Ga4P2AsSb (space group P3m1), -1% uniaxial strain along [1-100] | GFN1-xTB (tight binding) | atomic volume: 24 Å3/atom
AlGa2P2Sb (space group Cm), (100) in-plane biaxial strain of +1% | DFT (r2SCAN) | atomic volume: 23 Å3/atom
kesterite-type CZGSe | PET-OMat-S (machine-learned potential) | atomic volume: 23 Å3/atom; vs lab value: Cu2ZnGeSe4 (I-42m): volume = 21.73 Å³/atom (diffraction)
MgAg2GeS4 (space group I-42m) | DFT (r2SCAN) | atomic volume: 22 Å3/atom
ordered MgTe0.5S0.5 (space group Cm) | revTPSS | atomic volume: 28 Å3/atom
SrIn2O4 (space group Pnma), -1.2% uniaxial strain along [001] | DFT (r2SCAN) | atomic volume: 13 Å3/atom; vs lab value: unstrained SrIn2O4 (Pnma): volume = 13.10 Å³/atom (diffraction)
AgH2N (space group P-421m) | HSE06+D3(BJ) | atomic volume: 9 Å3/atom
L10 AuCu (space group P4/mmm), -2% uniaxial strain along [100] | EAM (force field) | atomic volume: 14 Å3/atom; vs lab value: unstrained AuCu (P4/mmm): volume = 14.39 Å³/atom (diffraction)
beryllium cadmium zinc selenide (Be2CdZnSe4) (space group Amm2) | DFT (r2SCAN) | atomic volume: 21 Å3/atom
cesium rubidium iridium oxide (CsRb2Ir3O6) (space group Cm) | hybrid DFT (HSE06) | atomic volume: 14 Å3/atom
CsMg4PAs2 (space group P4/mmm), (100) in-plane biaxial strain of -1% | DFT (PBEsol) | atomic volume: 25 Å3/atom
calcium platinum gallium oxide (Ca2PtGaO6) (space group R-3), at 12 GPa | DFT (PBEsol) | atomic volume: 11 Å3/atom
Co-Cu-Ag-Al compound Co4CuAgAl2 (space group Cmmm) | MACE-MPA-0 (machine-learned potential) | atomic volume: 13 Å3/atom
HfSe2 (space group Pnma) | DFT (r2SCAN) | atomic volume: 21 Å3/atom
MgGeZn2O4 (space group Pmm2) | hybrid DFT (HSE06) | atomic volume: 13 Å3/atom
ordered Ta0.5Nb0.5Mo5 (space group C2/m) | hybrid DFT (HSE06) | atomic volume: 16 Å3/atom
Ni-Au-Zn-Cu compound Ni6Au3Zn2Cu (space group C2/m) | DFT (r2SCAN) (remark: doubtful) | atomic volume: 13 Å3/atom
CoZnSn2O6 (space group R3) | MACE-MPA-0 (machine-learned potential) | atomic volume: 12 Å3/atom
Sc-Rh-Zn compound Sc3Rh2Zn (space group P4/mmm) | MS-PBEl | atomic volume: 18 Å3/atom
Pb4SSe2Te (space group P2/m), -0.8% biaxial strain in the (001) plane | DFT (PBEsol) | atomic volume: 29 Å3/atom
barium lutetium oxide (Ba3Lu4O9) (space group R3) | DFT (PBEsol) | atomic volume: 16 Å3/atom; vs lab value: volume = 16.24 Å³/atom (diffraction)
ordered In0.5Al0.5Se (space group Cc) | mBEEF | atomic volume: 28 Å3/atom
hexagonal chromium disilicide, (0001) in-plane biaxial strain of -1.5% | DFT (r2SCAN) | atomic volume: 11 Å3/atom; vs lab value: unstrained CrSi2 (P6422): volume = 12.02 Å³/atom (diffraction)
Ta-Rh-Ir-Al compound TaRhIrAl (space group Pmmm) | DFT (PBEsol) | atomic volume: 15 Å3/atom